First-principles data

When TiTa5Ge3 [No. 146] ((0001) biaxial strain, ε = +0.8%) is calculated with DFT-r2SCAN, the strain normal to the (0001) plane is -0.917 %.

We ran r2SCAN+D3(BJ) on C16H24B2P2 [No. 2] (under 1 GPa) and found that its longest distance from P to its first shell of neighbours is 1.892 Å and its change in volume is -6.669 %.

We ran B1WC on FrCsNaSb [No. 164] and found that its calculated band gap is 1.05 eV.

When CaCr2O5 [No. 11] is calculated with DFT-HSE06 (remark: not the ground state; doubtful), the calculated band gap is 0.98 eV.

We ran DFT-PBEsol on Pb5SnS3Te3 [No. 156] and found that its calculated band gap is 0.28 eV.

When Ta5Nb4 [I4/mmm] (-3% uniaxial strain along [001]) is calculated with DFT-r2SCAN, the mean transverse strain is 1.139 %.

We ran PBE+U on Cs2KV2F9 [P63/mmc] and found that its lattice constant a is 6.272 Å and its lattice constant c is 15.51 Å.

When V3Sb [No. 63] is calculated with DFT-r2SCAN, the volume is 15.2 Å³/atom. Experiment gives V3Sb (Pm-3n) a volume of 15.07 Å³/atom (diffraction).

When BaBe2MgB2O6F2 [No. 147] is calculated with DFT-HSE06, the formation energy is -3.08 eV/atom.

We ran PBEsol+DMFT on Nb3VO6 [No. 182] and found that its largest lasting moment of a d shell in the paramagnet is 2.225 μB, its largest instantaneous moment of a d shell is 2.455 μB and its mass enhancement of the quasiparticles is 1.141.

When SrY2S3 [P-3m1] (P3m1 order with 33% unlike pairs) is calculated with HSEsol (remark: doubtful: a label or description may not fit the structure that was computed), the density of states within about 0.4 eV of the Fermi level is 0.293 states/eV per atom.

When Al4ZrHfO10 [No. 38] is calculated with SevenNet-l3i5 (machine-learned potential), the lowest optical phonon at the zone centre (negative if imaginary) is -101.6 cm⁻¹.